First-principles data

Within r2SCAN ΔSCF on r2SCAN+rVV10 geometries, a Cl atom (bonded to 3 Cu of the surface) of reacted SiHCl3 (split into Cl2HSi (on Cu) and Cl (on Cu)) on bare Cu(111) (coverage 1.14 per nm²) (remark: its lab check passed, but had no case like this; other products may be lower) is found to have a binding energy of the Cl 2p3/2 photoemission line (zero at the Fermi level, calibrated using one measured line) of 198.22 eV.
Within HISS, Ag on Hf's site in monoclinic HfO2 (P21/c) (net spin 0 μB at charge +1 and 1 μB at charge 0) (remark: one charge is never the lowest (negative U); the carrier changes its orbital on the way; one vibration describes it poorly; the host also self-traps holes; such barriers missed their lab check, and real ones can be far lower) is found to have a height of the crossing point above the initial-state minimum in the configuration coordinate diagram, hole capture at q = 0 of 0.39 eV.
Within transition-state theory on rev-vdW-DF2//r2SCAN+rVV10, the reaction Mo(NMe2)4 → C8H23MoN4* + H* (by C-H scission, on the surface's metal atoms; Mo(NMe2)4 = tetrakis(dimethylamido)molybdenum) at a full inhibitor layer of bis(dimethylamino)dimethylsilane (bound by SiMe2(NMe2)2 → SiC4H12N* + C2H6N*; 1.1 per nm²), less one molecule per cell, on clean (100) surface of TiN (surface cell area 1.78 nm², p = 10 Pa) (remark: not checked against measurements; with estimated vibrations) is found to have an Arrhenius E_a of the reaction from the adsorbed state at 250 °C of 2.19 eV, a log k (base 10, k in s⁻¹) for the surface reaction from the adsorbed state at 250 °C of -8.0, a log10 k_r (reverse reaction, k_r in s⁻¹) at 250 °C of -4.3 and a log10 γ (γ = reaction probability per collision) at 250 °C of -7.2.
charge-compensated La/Y co-doped polar orthorhombic Hf0.5Zr0.5O2 (Pca2_1) with La on 3.12% and Y on 3.12% of cation sites and vacancies on 1.56% of O sites (fully relaxed, single Hf15Zr15LaYO63 SQS) was studied in r²SCAN (remark: not checked against measurements), where its a equals 5.284 Å, its unit-cell edge b equals 5.068 Å and its c-axis length equals 5.111 Å.
the O–Cs pair (neutral atoms, isolated) (b = 0 trajectory on the lowest electronic state found, as a function of relative translational energy) was studied in scalar-relativistic ωB97M-V (remark: not checked against measurements), where its closest-approach distance at 1 eV equals 1.576 Å, its closest-approach distance at 3 eV equals 1.495 Å, its closest-approach distance at 10 eV equals 1.342 Å, its closest-approach distance at 30 eV equals 1.160 Å, its closest-approach distance at 100 eV equals 0.934 Å and its closest-approach distance at 300 eV equals 0.703 Å.
A Ga atom (bonded to 4 O; 2.94 Å from the defect) at interstitial H (charge -1; as H on metal; nearest metals In at 1.8 Å, Ga at 2.7 Å, In at 2.8 Å, Ga at 2.9 Å and Ga at 3.1 Å) in amorphous In-Ga-O with In:Ga = 1:1 was studied in LAK on r2SCAN geometries (remark: such values missed their lab check; a learned potential made the glass; usually not the lowest form at this charge), where its ⁷¹Ga C_Q equals 25.1 MHz.
A Ga atom (bonded to 4 N at 1.95 to 1.97 Å; 3.7 Å from the defect's centre; 1.6 Å into the GaN from the interface at the N face (000-1) of GaN) at interstitial H (charge +1; 2.3 Å into the GaN from the interface at the N face (000-1) of GaN) in a stack of (0001) GaN capped with Al2O3 was studied in r2SCAN ΔSCF on HSE06 geometries (remark: atoms' shifts narrowly missed their lab check; one small model of the interface; the glass has partly ordered), where its Ga 2p CLS vs. the mean BE in the defect-free GaN interior equals 0.59 eV.
Within r2SCAN+rVV10, a surface O atom (bonded to 2 Ti, and to Si of the adsorbate; level with the adsorbate-free surface's top heavy atom) beside reacted SiMe3Cl (split into C3H9Si (on O) and Cl (on Ti)) on pristine anatase TiO2(101) (coverage 0.86 × 10¹⁴ cm⁻²) (remark: other products may be lower) is found to have a distance from O to its nearest bonded Ti neighbour of 1.96 Å, a largest bond length d(O–Ti) of 2.04 Å and an O–Si bond length to the adsorbate of 1.69 Å.
Within a collision-limit estimate on ωB97M-V//PBE0-D3(BJ), the gas-phase reaction MnCl → Mn + Cl (remark: not checked against measurements) is found to have an upper-limit estimate of log10(k_∞ / s⁻¹) at T = 200 °C of -21.8, an upper-limit estimate of log10(k_∞ / s⁻¹) at T = 300 °C of -15.5 and an upper-limit estimate of log10(k_∞ / s⁻¹) at T = 400 °C of -11.0.
Within r²SCAN, an O atom (bonded to 2 In and 2 Ga; 3.04 Å from the defect) at interstitial H (charge -1; as a hydroxyl; nearest metals Ga at 2.4 Å, Ga at 2.4 Å, In at 2.6 Å, In at 2.7 Å and In at 2.9 Å) in amorphous InGaZnO4 (cooled at 3 K/ps) (remark: not checked against measurements; a learned potential made the glass; metals trap two of the electrons, and in HSE06 such forms are almost never as stable as charge +1; without the cell's charged background, about 0.2 eV higher per unit of positive charge; with the core hole its sign may differ) is found to have an initial-state O 1s core-level shift (CLS) from the mean O binding energy in the defect-free film of 0.15 eV and a ΔE_B(O 1s, initial state) with respect to the same site in the defect-free cell of -0.08 eV.
[MnO4]²⁻(aq) (tetrahedral, doublet) was studied in B3LYP-D4/C-PCM with 12 explicit outer waters, where its d_avg(Mn=O) equals 1.640 Å, its ⟨n_HB⟩ donated to outer-shell waters equals 0.0 and its mean count of accepted hydrogen bonds from outer-sphere water equals 8.
amorphous Si3N4 with NH2 and NH (rearranged, 6.9 HF adsorbed per nm²) (cell area 1.16 nm²) was studied in r2SCAN+rVV10 (remark: a rebuilt layer, which a real surface needn't reach; one patch of a glass that a learned potential made), where its mean net atomic charge (Bader) of added H with 1 N neighbours equals 0.39 e and its mean H-N bond distance for added H coordinated to 1 N equals 1.013 Å.
a 6-atom Ir cluster on bare AlN(10-10) (lowest form found, unreacted with the surface) was studied in rev-vdW-DF2 (remark: the same calculation in r2SCAN+rVV10 missed its lab check; a larger cell may hold a lower, longer shape; the flat form isn't level), where its energy gain per atom on clustering of isolated adatoms (positive if clustering is favorable) equals 1.89 eV, its reaction energy for cluster(N) → cluster(N−1) + isolated adatom, all adsorbed equals 3.00 eV, its energy per metal atom referenced to the bulk phase of the metal equals 1.78 eV, its average energy per atom needed to remove all atoms of the cluster from the surface to vacuum as free atoms equals 5.93 eV, its energy to split into supported clusters of 4 and 2 atoms equals 3.05 eV and its energy to split into supported clusters of 3 and 3 atoms equals 2.48 eV.
gaseous SbCl2(NCO) (name: dichloro(isocyanato)antimony) was studied in CCSD(T)//ωB97X-D3(BJ) (remark: not checked against measurements), where its vertical ionisation energy (VIE) equals 10.86 eV, its adiabatic ionisation potential (AIP) equals 10.23 eV, its vertical first electron affinity equals 0.44 eV, its AEA equals 1.90 eV and its VDE of the anion equals 3.61 eV.
the reaction HI* → H* + I* on Mo/N-terminated β-Mo2N(001) was studied in harmonic transition-state theory on r2SCAN+rVV10//rev-vdW-DF2 (remark: the same calculation in rev-vdW-DF2 missed its lab check on barriers), where its 200 °C forward rate constant, log10(k/s⁻¹) equals 11.9, its 300 °C forward rate constant, log10(k/s⁻¹) equals 12.1, its 400 °C forward rate constant, log10(k/s⁻¹) equals 12.2, its log10 of the reverse rate constant in s⁻¹ at 300 °C, per site at unit coverages equals -9.6 and its log10 γ at 300 °C, γ = reaction probability per gas-surface collision equals 0.0.
Zr5AlSn3 (P6_3/mcm, hexagonal) was studied in r²SCAN, where its lattice constant a equals 8.714 Å and its unit cell dimension c equals 5.894 Å. In the lab, it shows a = 8.618, c = 5.866 Å (polycrystal, X-ray powder diffraction).
Ge on S's site in 1T-HfS2 (P-3m1) was studied in r2SCAN+rVV10 with HSE06 band edges, where its zero-phonon energy for hole capture at a centre of charge 0 equals 0.99 eV.
Substitutional Ir on the Zr site (Ir_{Zr}) in tetragonal ZrO2 was studied in HSE (remark: spin-orbit coupling matters here, and is left out; less sure for a partly filled d or f shell; the host's gap may be too narrow), where its trap level E_t − E_v (−/0) equals 3.35 eV, its trap depth E_c − E_t (−/0) equals 2.39 eV, its trap level E_t − E_v (3−/−) equals 3.70 eV and its trap depth E_c − E_t (3−/−) equals 2.04 eV.
N2(ads) on Mo(110) was studied in optB88-vdW//rev-vdW-DF2 (remark: the same calculation in rev-vdW-DF2 missed its lab check), where its adsorption energy E_ads (negative = bound) equals -1.50 eV and its energy of formation from NH3(g) and H2(g) equals 0.05 eV.
Within RPBE on rescaled r2SCAN geometries, a freestanding (111) thin film (t = 0.74 nm) of NiAl (Pm-3m, cubic) (9 atomic layers, Al-terminated on both sides, ordered H adlayer of 7.1 atoms/nm² on the top surface) is found to have a N(E_F) per atom of the conductor of 0.403 states/(eV atom).
A surface Ge atom (bonded to H and 2 Ge, and to Si of the adsorbate; 0.1 Å above the adsorbate-free surface's top heavy atom) beside reacted SiH2 (inserted into a surface Ge-Si bond) on (2×1)-reconstructed Si0.5Ge0.5(100) with each dimer atom capped by a single H (coverage 0.82 × 10¹⁴ cm⁻²) was studied in HSE06 ΔSCF on r2SCAN+rVV10 geometries (remark: its lab check passed, but had no case like this; one random arrangement of the alloy; a 3p hole stands in for the 3d one; other products may be lower), where its binding energy E_b of the germanium 3d5/2 level with respect to the vacuum level of the surface without adsorbates (calibrated to one measured line) equals 33.94 eV and its E_B(Ge 3d5/2) − E_B(substrate Ge 3d5/2) equals 0.25 eV.
Within B3LYP-D4/C-PCM, the first transition state in the aqueous cleavage of the Si-N bond of Si(NH2)2F-NHSiH3 (a cluster model of silicon nitride) by HF with acetic acid (3 further explicit waters, etchant at 1 mol/L, its parts already together, associative path; at this point: Si-F forms) is found to have an internuclear distance of the scissile Si–N bond to the leaving group of 1.691 Å, an absolute value of the imaginary frequency of 40 cm⁻¹, a Si-F distance (forming bond) of 2.529 Å and an angle of the bond being formed to the leaving-group bond of 83 deg.
Within GGA-PBEsol, Al randomly substituted for Zr in ZrN (Fm-3m, cubic) (12.0 defects per 100 lattice sites, i.e. 24% of the Zr sublattice) is found to have a g(E_F), electronic density of states per atom at the Fermi level of 0.25 states/(eV atom).
free-standing 1T-PtS2 monolayer with Pd at the Pt site was studied in HSE (remark: such sites, shapes and spins missed their lab check), where its total magnetic moment (spin only) in charge state 0 equals 0.0 Bohr magnetons, its nearest-neighbor Pd–S distance in charge state 0 equals 2.37 Å, its Bader charge on Pd (q = 0) equals 0.57 e, its total magnetic moment (spin only) in charge state -1 equals 1 Bohr magnetons, its nearest-neighbor Pd–S distance in charge state -1 equals 2.37 Å and its Bader charge on Pd (q = -1) equals 0.55 e.